First-principles data

Within SevenNet-0 (machine-learned potential), hexagonal BaMg₃Se₄ (space group P6₃/mmc) is found to have a volume of 24.4 Å³ per atom.

Within GGA-PBEsol, orthorhombic Ga₂O₃ (space group Pbcn) (uniaxial [001] strain of +1%) is found to have a volume of 9.5 Å³ per atom. When unstrained Ga2O3 (C2/m) is measured, the volume is 10.44 Å³/atom (273 K, diffraction).

Within HSE, trigonal K₃HCl₂ (space group P3̄m1) (uniaxial [112̄0] strain of -0.75%) is found to have a calculated band gap of 4.67 eV.

Within r2SCAN+D3(BJ), monoclinic Ca₄AgAs (space group P2/m) is found to have a bulk modulus of 24 GPa.

Within GW (G0W0@HSE06), trigonal ScInGaN₃ (space group P3m1) (external pressure of 3 GPa) is found to have a calculated band gap of 2.98 eV.

Within PET-OMat-S (machine-learned potential), monoclinic Sn₄ZnPbS₂Te₄ (space group Cm) is found to have a volume of 32.1 Å³ per atom.

tetragonal GeSi₂ (space group I4₁/amd) (uniaxial [100] strain of -2%) was studied in r²SCAN, where its volume equals 20.6 Å³ per atom.

monoclinic Si₂SnGe (space group Cc) (uniaxially strained by +2% along [001], zero transverse strain) was studied in LAK, where its energy relative to the unstrained cell equals 4.460 meV/atom and its uniaxial stress, positive in tension equals 2.845 GPa.